Crystal & Space group & System & Functional & Remark & Result & experimental value \\
\hline
W2N3 & P63/mmc & 3 GPa & r²SCAN+D3(BJ) & - & lattice constant a 2.880 Å; lattice constant c 15.05 Å; density 12.59 g/cm³; mean distance to the nearest neighbour 2.040 Å; shortest distance from W to its first shell of neighbours 1.998 Å; longest distance from W to its first shell of neighbours 2.209 Å & W2N3 (P63/mmc) at ambient pressure: a = 2.89, c = 15.286 Å \\
Ni2AgS4 & P2/m & - & r2SCAN meta-GGA & - & lattice constant a 6.001 Å; lattice constant b 6.958 Å; lattice constant c 6.438 Å; density 4.915 g/cm³; mean distance to the nearest neighbour 2.270 Å; β of the conventional cell 117.3 ° & - \\
MgCdZnSe3 & P63mc & - & HSE06 hybrid DFT & - & lattice constant a 4.190 Å; lattice constant c 20.61 Å; density 4.653 g/cm³; mean distance to the nearest neighbour 2.536 Å; shortest distance from Mg to its first shell of neighbours 2.563 Å; longest distance from Mg to its first shell of neighbours 2.584 Å & - \\
C2Br3N & P21/c & at 1.5 GPa & r²SCAN+D3(BJ) & - & lattice constant a 5.057 Å; lattice constant b 12.90 Å; lattice constant c 8.433 Å; density 3.352 g/cm³; mean distance to the nearest neighbour 1.596 Å & - \\
C4H3Cl2NS & P21/c & - & r²SCAN+D3(BJ) & - & lattice constant a 4.133 Å; lattice constant b 16.92 Å; lattice constant c 9.006 Å; density 1.778 g/cm³; mean distance to the nearest neighbour 1.331 Å; β of the conventional cell 94.79 ° & a = 4.243, b = 17.151, c = 9.164 Å (single crystal, 293 K, single-crystal X-ray diffraction, on the paper's own axes) \\
Mo6Ni7 & R-3m & uniaxial strain ∥ [1-100]: +2% & r2SCAN meta-GGA & - & lattice constant a 4.778 Å; lattice constant c 25.47 Å; density 9.905 g/cm³; mean distance to the nearest neighbour 2.451 Å; shortest distance from Mo to its first shell of neighbours 2.409 Å; longest distance from Mo to its first shell of neighbours 3.037 Å & - \\
alpha-AgSbS2 & C2/c & initial space group C2/c & r2SCAN meta-GGA & - & lattice constant a 12.78 Å; lattice constant b 4.617 Å; lattice constant c 13.26 Å; density 5.043 g/cm³; mean distance to the nearest neighbour 2.455 Å; β of the conventional cell 98.63 ° & a = 12.859, c = 13.227 Å (295 K, powder XRD, on the paper's own axes), density 5.29 g/cm³ (miargyrite, X-ray density from unit cell) \\
V3Se4 & P-1 & uniaxial strain ∥ [001]: -0.75% & DFT (PBEsol) & - & lattice constant a 3.324 Å; lattice constant b 6.022 Å; lattice constant c 6.762 Å; density 6.556 g/cm³; mean distance to the nearest neighbour 2.453 Å; shortest distance from V to its first shell of neighbours 2.409 Å & - \\
Na2La2SbCl5 & I4/mmm & 2 GPa & r²SCAN+D3(BJ) & - & lattice constant a 5.989 Å; lattice constant c 17.28 Å; density 3.336 g/cm³; mean distance to the nearest neighbour 2.842 Å; shortest distance from La to its first shell of neighbours 2.725 Å; longest distance from La to its first shell of neighbours 2.995 Å & - \\
6R-TaSe2 & R3m & - & r²SCAN+D3(BJ) & - & lattice constant a 3.466 Å; lattice constant c 37.86 Å; density 8.569 g/cm³; mean distance to the nearest neighbour 2.589 Å; shortest distance from Se to its first shell of neighbours 2.586 Å; longest distance from Se to its first shell of neighbours 2.595 Å & a = 3.456 Å (6R); TaSe2 (2H, P63/mmc): density 8.66 g/cm³ \\
ordered Sn0.2Si0.8 & I-4m2 & -2% biaxial strain parallel to (001) & r2SCAN meta-GGA & - & lattice constant a 3.916 Å; lattice constant c 28.87 Å; density 3.466 g/cm³; mean distance to the nearest neighbour 2.399 Å; shortest distance from Sn to its first shell of neighbours 2.538 Å; longest distance from Sn to its first shell of neighbours 2.539 Å & - \\
Fe3Co4Pd & Pm & +1.5% biaxial strain parallel to (001) & DFT (PBEsol) & - & lattice constant a 5.754 Å; lattice constant b 2.818 Å; lattice constant c 5.656 Å; density 9.227 g/cm³; mean distance to the nearest neighbour 2.410 Å; shortest distance from Pd to its first shell of neighbours 2.539 Å & - \\
ordered W0.5Mo0.5PSb & Cm & -1.2% biaxial strain parallel to (001) & r2SCAN meta-GGA & - & lattice constant a 11.90 Å; lattice constant b 3.246 Å; lattice constant c 5.495 Å; density 9.160 g/cm³; mean distance to the nearest neighbour 2.495 Å; shortest distance from W to its first shell of neighbours 2.477 Å & - \\
YbFCl & P4/nmm & at 3 GPa & HSE06 hybrid DFT & doubtful: two programs disagree under PBEsol & lattice constant a 3.743 Å; lattice constant c 6.612 Å; density 8.159 g/cm³; mean distance to the nearest neighbour 2.463 Å; shortest distance from F to its first shell of neighbours 2.266 Å; longest distance from F to its first shell of neighbours 2.266 Å & YbFCl (PbFCl type (matlockite), P4/nmm) at ambient pressure: a = 3.94, c = 6.825 Å \\
IrCo5Ni4 & P3m1 & - & DFT (PBEsol) & - & lattice constant a 2.520 Å; lattice constant c 19.94 Å; density 10.93 g/cm³; mean distance to the nearest neighbour 2.437 Å; shortest distance from Co to its first shell of neighbours 2.413 Å; longest distance from Co to its first shell of neighbours 2.565 Å & - \\
Ga2TaBiO8 & Cmmm & 6 GPa & r2SCAN meta-GGA & - & lattice constant a 6.448 Å; lattice constant b 6.557 Å; lattice constant c 6.269 Å; density 8.237 g/cm³; mean distance to the nearest neighbour 1.971 Å; mean distance from the Bi site to its 6 nearest neighbours 2.091 Å & - \\
ordered TaGa0.75Al0.25 & Pmm2 & uniaxial strain ∥ [001]: +1.5% & r2SCAN meta-GGA & - & lattice constant a 3.445 Å; lattice constant b 3.762 Å; lattice constant c 10.09 Å; density 12.19 g/cm³; mean distance to the nearest neighbour 2.537 Å; shortest distance from Ga to its first shell of neighbours 2.426 Å & - \\
Au7Ni2 & P-31m & - & r2SCAN meta-GGA & - & lattice constant a 4.960 Å; lattice constant c 6.797 Å; density 17.16 g/cm³; mean distance to the nearest neighbour 2.724 Å & - \\
Th4N2Bi2SO & C222 & - & r2SCAN meta-GGA & - & lattice constant a 5.952 Å; lattice constant b 13.26 Å; lattice constant c 5.953 Å; density 10.05 g/cm³; mean distance to the nearest neighbour 2.628 Å & - \\
MoSiC2 & P-4m2 & - & r2SCAN meta-GGA & - & lattice constant a 3.132 Å; lattice constant c 4.793 Å; density 5.230 g/cm³; mean distance to the nearest neighbour 1.940 Å; shortest distance from C to its first shell of neighbours 1.906 Å; longest distance from C to its first shell of neighbours 2.041 Å & - \\
Ag9Pd & P4/m & - & r2SCAN meta-GGA & doubtful: the k-mesh, or the interpolation on it, may be too coarse & lattice constant a 6.431 Å; lattice constant c 4.116 Å & - \\
ordered Ti0.25Zr0.75Co & Pmmm & - & r2SCAN meta-GGA & - & lattice constant a 3.032 Å; lattice constant b 4.348 Å; density 7.660 g/cm³; mean distance to the nearest neighbour 2.594 Å & - \\
Hf2PdN & Cmcm & uniaxial strain ∥ [100]: +1% & r2SCAN meta-GGA & - & lattice constant a 3.210 Å; lattice constant b 16.65 Å; lattice constant c 4.493 Å; density 13.21 g/cm³; mean distance to the nearest neighbour 2.361 Å; shortest distance from Pd to its first shell of neighbours 2.702 Å & - \\
Na2MnSnO4 & P2/m & spin polarisation off & r2SCAN meta-GGA & - & lattice constant a 5.405 Å; lattice constant b 3.066 Å; lattice constant c 5.608 Å; density 5.333 g/cm³; mean distance to the nearest neighbour 2.156 Å & - \\
Si2CN4 & Aea2 & - & HSE06 hybrid DFT & - & lattice constant a 5.481 Å; lattice constant b 13.90 Å; lattice constant c 4.854 Å; density 2.231 g/cm³; mean distance to the nearest neighbour 1.488 Å & a = 5.44, b = 13.58, c = 4.81 Å (powder, diffraction, on the paper's own axes) \\
Zr6Co4AgAu & I4/mmm & uniaxial strain ∥ [001]: +1% & r2SCAN meta-GGA & - & lattice constant a 4.445 Å; lattice constant c 20.86 Å; density 8.766 g/cm³; mean distance to the nearest neighbour 2.755 Å; shortest distance from Zr to its first shell of neighbours 2.683 Å; mean transverse strain -0.465 % & - \\
TiMo7 & Cmmm & - & r2SCAN meta-GGA & - & lattice constant a 3.153 Å; lattice constant b 4.499 Å; lattice constant c 17.74 Å; density 9.496 g/cm³; mean distance to the nearest neighbour 2.714 Å; shortest distance from Mo to its first shell of neighbours 2.703 Å & - \\
Mn2O3 & R-3 & - & r2SCAN meta-GGA & - & lattice constant a 10.37 Å; lattice constant c 25.47 Å; density 5.304 g/cm³; mean distance to the nearest neighbour 1.952 Å; shortest distance from Mn to its first shell of neighbours 1.909 Å; longest distance from Mn to its first shell of neighbours 2.680 Å & a = 10.304, c = 25.769 Å (diffraction); Mn2O3 (phase not stated): density 4.89 g/cm³ (298 K) \\
ordered Cd0.4Hg0.6S & R3m & uniaxial strain ∥ [1-100]: +1.2% & HSE06 hybrid DFT & - & lattice constant a 4.216 Å; lattice constant c 51.05 Å; density 6.315 g/cm³; mean distance to the nearest neighbour 2.561 Å; shortest distance from Hg to its first shell of neighbours 2.567 Å; longest distance from Hg to its first shell of neighbours 2.572 Å & - \\
Co3Ni3Sn2 & R3m & - & r2SCAN meta-GGA & - & lattice constant a 4.185 Å; lattice constant c 20.59 Å; density 9.412 g/cm³; mean distance to the nearest neighbour 2.530 Å & - \\
RuB & Immm & - & r2SCAN meta-GGA & - & lattice constant a 2.915 Å; lattice constant b 4.935 Å; lattice constant c 5.702 Å; density 9.061 g/cm³; mean distance to the nearest neighbour 1.967 Å & - \\
ordered PdTe0.5Se1.5 & Pc & -1.5% biaxial strain parallel to (010) & rev-vdW-DF2 & - & lattice constant a 6.257 Å; lattice constant b 6.433 Å; lattice constant c 6.271 Å; density 7.598 g/cm³; mean distance to the nearest neighbour 2.567 Å; shortest distance from Te to its first shell of neighbours 2.661 Å & - \\